CoAgAl6 (P-6m2, hexagonal) by PET-OMat-S (machine-learned potential) -> volume 16 Å³ per atom
In2TeSe (P4/mmm), at 3 GPa by DFT (PBEsol) -> volume 24 Å³ per atom
KNbO2S (P4mm, tetragonal) by MACE-MPA-0 (machine-learned potential) -> lowest optical phonon at the zone centre (negative if imaginary) 84.18 cm⁻¹
RbAlO2 (Pna2_1, orthorhombic), biaxially strained by -1% in the (001) plane by DFT (PBE) -> volume 16 Å³ per atom [measured: unstrained RbAlO2 (Fd-3m): volume = 15.47 Å³/atom (diffraction)]
NaSnP (P6_3mc, hexagonal), biaxially strained by +2% in the (10-10) plane by AM05 -> volume 26 Å³ per atom
Ce2BiO2 (I4/mmm, tetragonal) by DFT (PBE) -> density of states within about 0.2 eV of the Fermi level 2.116 states/eV per atom, spin polarisation near the Fermi level 91.34 %, largest spin moment on one atom 0.512 μB
rock-salt InSb (Fm-3m) by WC -> density of states within about 0.4 eV of the Fermi level 0.606 states/eV per atom
Zr2CN (P4/mmm, tetragonal) by DFT (PBEsol) -> volume 12 Å³ per atom
BP (P-6m2, hexagonal), biaxially strained by -2% in the (0001) plane by rev-vdW-DF2 -> lattice constant a 3.146 Å, lattice constant c 7.143 Å, density 2.267 g/cm³, mean distance to the nearest neighbour 1.816 Å, shortest distance from B to its first shell of neighbours 1.816 Å, longest distance from B to its first shell of neighbours 1.816 Å [measured: unstrained BP (F-43m): density = 2.89 g/cm³]
PbSnO2 (P4mm, tetragonal), biaxially strained by +2.4% in the (001) plane by rev-vdW-DF2 -> lattice constant a 4.015 Å, lattice constant c 4.799 Å, density 7.683 g/cm³, mean distance to the nearest neighbour 2.283 Å, shortest distance from Pb to its first shell of neighbours 2.379 Å, longest distance from Pb to its first shell of neighbours 2.379 Å
B1 NaF by HSE06 hybrid DFT -> calculated band gap 8.2 eV [measured: optical gap = 10.71 eV]
SrHfC3N6 (R3, rhombohedral) by DFT (PBEsol) -> volume 16 Å³ per atom